| crystal | space group | case | functional | remark | result | lab value |
|---|---|---|---|---|---|---|
| BaTe2 | I4/mcm | - | GGA-PBEsol | without LO-TO splitting | ω_max(Γ) 173 cm⁻¹ | - |
| Fe | Im-3m | +1.6% biaxial strain in the (001) plane | r²SCAN | - | average DOS within approximately ±0.2 eV of the Fermi level 0.769 states/eV per atom; Fermi velocity averaged over the Fermi surface 4.172 10⁵ m/s; near-EF spin polarization -28.62 %; largest on-site spin moment 2.518 μB | unstrained Fe (Im-3m): ordered moment = 2.2 μB (for Fe, polarized neutron diffraction) |
| ordered In0.5Ga0.5S | #186 | - | HSE06@PBE | - | calculated direct band gap 1.783 eV | - |
| CoNbAl6 | #12 | at the lattice parameters of TiNbAl6 | GGA-PBE | - | average DOS within approximately ±0.2 eV of the Fermi level 0.471 states/eV per atom | - |
| CdZnS2 | P-4m2 | - | r²SCAN+D3(BJ)-ATM | without LO-TO splitting | ω_max(Γ) 313 cm⁻¹ | - |
| ZnGa6SiN8 | #111 | - | mBJ | doubtful | reciprocal of the direction-averaged inverse hole effective mass 1.264 mₑ | - |
| PtPdSe2S2 | P21/c | +1.6% biaxial strain in the (001) plane, other dimensions held | GGA-PBEsol | - | mean distance to the closest neighbouring atom 2.294 angstrom; shortest Pd–neighbor distance in the first coordination shell 2.350 angstrom; distance from palladium to the furthest atom in its first coordination sphere 2.425 angstrom | - |
| Zn3InGaO6 | #160 | - | mBJ | doubtful: the differences between the cells may be largely numerical noise or rounding | electron band mass 0.33 mₑ | Zn3InGaO6 (R-3m): electron mass = 0.2 m_e (Seebeck coefficient against carrier density) |
| WSeTe | #187 | -0.75% equibiaxial strain in (0001) | r²SCAN+D3(BJ) | - | reciprocal of the direction-averaged inverse hole effective mass 0.640 mₑ; strain energy 1.532 meV/atom; average in-plane stress (tensile positive) -1.495 GPa | - |
| ordered W0.25Mo0.75Se2 | #187 | - | LDA | - | electron band mass 0.62 mₑ | - |
| ZnNiFe4O8 | #160 | - | GGA-PBEsol | doubtful: the cells may be in different spin or electronic states, so their differences needn't come from the stated change | atomic volume 9 Å³ per atom | - |
| ThCN | #12 | +2% equibiaxial strain in (100) | r²SCAN | - | strain energy 5.152 meV/atom; average in-plane stress (tensile positive) 2.329 GPa | - |